First-principles data

When a sheet of TiF in R-3m (4-layer) is calculated with DFT (LDA), the calculated band gap is 0.00 eV.
When the (100) surface of Mg3Ag3Zn2 in Immm (6.7 Å film) is calculated with hybrid DFT (HSE06), the calculated band gap is 0.00 eV.
When a (010) film of Ti2GaGe3 (about 11 Å thick (on the ordered crystal's own axes), with Zr for the outermost Ti) is calculated with DFT (r2SCAN), the calculated band gap is 0.00 eV.
When USbTe in P4/nmm is calculated with DFT (r2SCAN), the calculated band gap is 0.00 eV. When it is measured, the band gap is 0 eV (a metal, no gap).
We ran hybrid DFT (HSE06) on a (001) film of Ta5Mo2 (film thickness ~14 Å, {310}-oriented with respect to the parent cubic axes, Hf in place of the outermost Ta) and found that its calculated band gap is 0.00 eV.
When a sheet of CrGe2F6 in P-1 (thickness 1 layer) is calculated with HSE06+SOC, the calculated band gap is 3.99 eV.
We ran hybrid DFT (HSE06) on a (010) film of Cr2B (thickness ≈ 7 Å) and found that its calculated band gap is 0.00 eV.
When NaLiMnI4 in I-4 is calculated with hybrid DFT (HSE06), the calculated band gap is 4.48 eV.
We ran HISS+SOC on RaCa2Sb2 in P-3m1 and found that its calculated band gap is 1.86 eV.
We ran hybrid DFT (HSE06) on the (001) surface plane of Mn2Ni4Zn3 in C2/m (thickness t = 14.7 Å) and found that its calculated band gap is 0.00 eV.
When the (11-20) surface plane of CaYRh4Sn2 in P-6m2 (thickness t = 11.1 Å) is calculated with hybrid DFT (HSE06), the calculated band gap is 0.00 eV.
We ran vdW-DF2 on the (010) surface plane of NbCo6Al5 in Cmmm (thickness t = 18.3 Å) and found that its calculated band gap is 0.00 eV.
We ran DFT-PBEsol on the (110) surface plane of CrMn2Ni in P4/mmm (thickness t = 6.1 Å) (remark: doubtful) and found that its calculated band gap is 0.00 eV.
We ran DFT (r2SCAN) on the (100) surface plane of Zr4Zn2S in C2/m (thickness t = 13.3 Å) and found that its calculated band gap is 0.00 eV.
When the (11-20) surface plane of MgPbSe2 in R3m (thickness t = 6.0 Å) is calculated with hybrid DFT (HSE06), the calculated band gap is 2.34 eV.
We ran optB88-vdW on HfZrTiS6 in Cm and found that its calculated band gap is 0.59 eV.